Computed values

* greenockite (CdS), +2% [0001] uniaxial strain: hybrid DFT (HSE06) calculated direct band gap 1.920 eV; vs measured: unstrained CdS (P63mc): band gap 2.5 eV
* ZrMoS4 (space group Cm): HISS (remark: doubtful) calculated direct band gap 0.479 eV
* MgCu2SiS4 (space group I-42m), under biaxial strain of +0.75% in the (001) plane: DFT (r2SCAN) calculated direct band gap 2.085 eV; vs measured: unstrained MgCu2SiS4 (Pmn21): optical gap 3.2 eV (at an unstated temperature, by diffuse reflectance)
* TlCdRhCl6 (space group P312): evGW0@PBEsol calculated direct band gap 3.786 eV
* Tl3VO4 (space group Imm2), -0.75% [100] uniaxial strain: hybrid DFT (HSE06) calculated direct band gap 3.595 eV
* MgAl2O4 (space group Cmcm), +1% uniaxial strain along [001]: hybrid DFT (HSE06) calculated direct band gap 7.034 eV
* NbGaCl6 (space group R-3): DD-RSH-CAM calculated direct band gap 2.543 eV
* NaSr2LaSe4 (space group P2/m): hybrid DFT (HSE06) calculated direct band gap 2.274 eV
* CaPb4Se3S2 (space group Cm): r2SCAN-L calculated direct band gap 1.336 eV
* CuCd2InSe4 (space group Cm), -1% biaxial strain in the (010) plane: hybrid DFT (HSE06) calculated direct band gap 0.760 eV; vs measured: unstrained CuCd2InSe4 (alloy, F-43m): band gap 1.05 eV
* α-GeTe, 1 GPa: DFT-PBEsol calculated direct band gap 0.431 eV
* K2Li4BiSb (space group Pmm2), -2.25% uniaxial strain along [001]: hybrid DFT (HSE06) calculated direct band gap 1.135 eV, ΔE vs. the undeformed cell 0.575 meV per atom, applied uniaxial stress (σ > 0 for tension) -0.298 GPa
* BeGa2SiN4 (space group I-42m), in the BeAl2SiN4 lattice: sX-LDA calculated direct band gap 4.794 eV
* GaAl2N3 (space group Imm2), 10 GPa: PBEsol+D3(BJ) calculated direct band gap 3.335 eV; vs measured: GaAl2N3 (alloy, P63mc): band gap 4.87 eV (film, optical transmittance and reflectance)
* PbZn3Te4 (space group R3m), on the lattice of HgZn3Te4: hybrid DFT (HSE06) calculated direct band gap 1.536 eV
* KLaZr2O6 (space group P4/mmm): SCAN calculated direct band gap 3.807 eV
* KCoS2 (space group R3m): hybrid DFT (HSE06) calculated direct band gap 2.701 eV, harmonic mean of the directional hole effective masses 0.964 m0
* CsH2I (space group Pmmn): HSE06+D3 calculated direct band gap 5.527 eV
* KZnSO4F (space group C2/c): GW (G₀W₀@r2SCAN) calculated direct band gap 7.385 eV
* BaS3 (space group Aea2): DD-RSH-CAM calculated direct band gap 2.807 eV; vs measured: BaS3 (P-421m): optical gap 2.6 eV (give or take 0.1, at room temperature, from a Tauc plot of transmittance, on a polycrystalline film)
* 1T-HfS2 (space group P-3m1), +4.5% shear strain between [1-100] and [11-20]: HSE06+D3(BJ) calculated direct band gap 2.609 eV
* SrGa2H6 (space group R3m), in the RaGa2H6 lattice: HSE06+D3(BJ) calculated direct band gap 2.711 eV
* MgCu2GeTe4 (space group I-42m): TPSSh (remark: doubtful) calculated direct band gap 0.768 eV
* Pb4SnSe2Te3 (space group R3m): HSEsol+SOC (remark: doubtful: the k-points may have missed a band edge, or a crossing of bands) calculated direct band gap 0.209 eV
* Ba2SiO4 (space group I4/mmm): GW (G₀W₀@r2SCAN) calculated direct band gap 4.799 eV
* AgCa2Br5 (space group C2/c): MGGAC calculated direct band gap 3.370 eV
* 1T-SnSe2, +1.5% [11-20] uniaxial strain: rVV10 (remark: doubtful: the gap is so narrow that the bands may be crossed or inverted) calculated direct band gap 0.187 eV; vs measured: unstrained SnSe2 (CdI2 type, P-3m1): smallest direct gap 1.62 eV (single crystal, 300 K, forbidden direct transitions, optical absorption edge)
* GeO2 (space group Pbca): DFT (r2SCAN) calculated direct band gap 2.936 eV; vs measured: GeO2 (rutile, P42/mnm): band gap 4.68 eV (10 K, optical absorption)
* NaTlBa2Br6 (space group R3): hybrid DFT (HSE06) calculated direct band gap 5.011 eV
* ordered Ga0.25Al0.75Sb (space group Cm): DD-RSH-CAM calculated direct band gap 0.984 eV
* MgAl2Se4 (space group I-42m): EV93 calculated direct band gap 2.841 eV
* BeZnS2 (space group P-4m2), at 1.5 GPa: HSE06+D3(BJ) calculated direct band gap 4.137 eV